Simulation summary

| compound | space group | case | lab value | theory | remark | result |
|---|---|---|---|---|---|---|
| TiNbMoAl | P4mm | +3.6% shear strain between [001] and [110] | - | r2SCAN | - | minimum optical phonon frequency ω_min at the Γ point (imaginary modes negative) 156.1 cm-1 |
| KRhSe2 | R-3m | - | - | PBEsol | - | minimum optical phonon frequency ω_min at the Γ point (imaginary modes negative) 103.3 cm-1 |
| Ba2PdPtH8 | C2/m, no. 12 | - | - | BLYP | doubtful | hole effective mass (harmonic mean over directions) 1.666 m₀ |
| rhombohedral lanthanum gallium oxide | - | +1.2% biaxial strain in the (0001) plane | unstrained LaGaO3 (R-3c): volume = 11.91 Å³/atom (diffraction) | r2SCAN | - | mean atomic volume 12.0 Å³ per atom |
| CdSbO2F | P21/m | +1% biaxial strain in the (100) plane, other dimensions held | - | HSE06+D3(BJ) | - | theoretical band gap 3.16 eV |
| Ti2Ag2InGa | P-6m2, no. 187 | - | - | rVV10 | doubtful: it includes the strain energy of another functional's geometry | enthalpy of formation -0.01 eV atom⁻¹ |
| Sr3CaBr8 | I4/mmm | +3% uniaxial strain along [001], other dimensions held | - | GW (G0W0@r²SCAN) | - | theoretical minimum vertical band gap 6.155 eV |
| Heusler ZrPd2Al | Fm-3m, no. 225 | +3% biaxial strain in the (001) plane | - | HSE06 | - | average Fermi velocity 4.813 10⁵ m/s; E_strain 10.34 meV atom⁻¹; average in-plane stress (σxx + σyy)/2 (tensile > 0) 3.872 GPa |
| Sr2Cu2HfSe5 | C2/m, no. 12 | - | - | PBEsol | - | mean atomic volume 22.4 Å³ per atom |
| Mg6CdZn | I4/mmm | - | - | PBEsol | - | electron-phonon resistivity at 300 K 5.2 uOhm cm |
| GaAl4P5 | I-4, no. 82 | -0.8% biaxial strain in the (001) plane | - | r2SCAN | - | strain along the (001) plane normal 0.758 % |
| Y2Cu2Zn | Immm, no. 71 | - | - | r2SCAN | - | electron-phonon coupling parameter 0.686; conduction-electron mean free path at 300 K 3.431 nm |